Simulation summary

Task: estimate the r2SCAN result for Ba2SeH2 [P-3m1, no. 164] (remark: without LO-TO splitting).
Answer: highest phonon wavenumber at q = 0 (without LO–TO splitting) 754 cm^-1

Task: estimate the PBEsol result for BeAg2I4 [I-42m, no. 121].
Answer: static dielectric constant κ 6.3

Task: estimate the SCAN result for SrCO3 [R3m, no. 160] (+0.75% uniaxial strain along [0001]).
Answer: calculated direct gap Eg,dir 5.271 eV

Q: What does HISS give for stannite Cu2HgSnSe4 [I-42m]?
A: The calculated band gap Eg is 0.80 eV.
In the lab, it shows a band gap of 0.17 eV (tetragonal).

Task: estimate the PBEsol result for Zr2PdAl3 [R-3m, no. 166] (+3% uniaxial strain along [1-100]).
Answer: mean atomic volume 17.3 A^3/atom

Task: estimate the PET-OMAD-S (machine-learned potential) result for L12 TaRh3 (-3.6% uniaxial strain along [110], other dimensions held).
Answer: lowest optical-branch frequency at the BZ center (negative for an imaginary mode) 138.4 cm^-1

Task: estimate the PBEsol result for CaTiF6 [Fm-3m] (+1% uniaxial strain along [110]).
Answer: static dielectric constant κ 6.5

Q: What does GAM give for Sb [P4/mmm, no. 123]?
A: The mean atomic volume is 31.7 A^3/atom.
Measurements on Sb (R-3m) find a volume of 30.20 Å³/atom (diffraction).